BaSrCa8 [P4/m] by r²SCAN → DOS within ~0.2 eV of E$_F$ 1.166 states/eV per atom
NbSe$_3$TeW [P3m1] by PBE+D3(BJ) → a-axis lattice constant 3.391 Å, unit cell dimension c 13.01 Å
CHfN$_2$Ti$_2$ (010) surface [Imm2], 4.3 Å film by PBE (remark: doubtful) → DOS within ~0.2 eV of E$_F$ 0.476 states/eV per atom
ordered Sn$_{0.75}$Ge$_{0.25}$O$_2$ [Immm], neutral missing oxygen atom (site 3 of 3), 24-atom cell by HSE06 → computed largest energy gap near the Fermi level 1.778 eV, computed highest occupied to lowest unoccupied eigenvalue gap 1.778 eV
PbSnO2 [P4mm], sheet, 1 layer by LDA → cleavage energy E$_{cl}$ 0.50 J/m2
Mg$_3$SSe$_2$ (11$\bar{2}$0) surface [P3m1], 6.2 Å film by PBE → ionization potential (IP) 5.92 eV
B2 nickel monoaluminide (110) surface [Pm$\bar{3}$m], 12.1 Å film by LDA → E$_{vac}$ − E$_F$ 4.80 eV [lab value: work function 4.8 eV (single crystal, (110) face)]
β-zirconium nitride chloride by r²SCAN+rVV10 → harmonic mean of the directional hole effective masses 0.954 m_0
AlGeSr, (11$\bar{2}$0)-oriented slab, about 11 Å thick (on the ordered crystal's own axes), with Cu for the outermost Al by r²SCAN → DOS within ~0.2 eV of E$_F$ 0.259 states/eV per atom
CGeSi$_2$ (100) surface [Pmn2$_1$], 5.0 Å film by PBEsol → E$_{vac}$ − E$_F$ 4.99 eV
Ba2TiSnO6 [Fm-3m] by HSE06 (remark: doubtful: it includes the strain energy of another functional's geometry) → BaTiO$_3$–BaSnO$_3$ mixing energy (R3m endmembers as reference) -3.434 meV per atom
ordered Sn$_{0.75}$Ge$_{0.25}$Te$_{0.75}$Se$_{0.25}$ [R3m] by PET-OMat-S (machine-learned potential) → ΔE$_f$ -0.27 eV/atom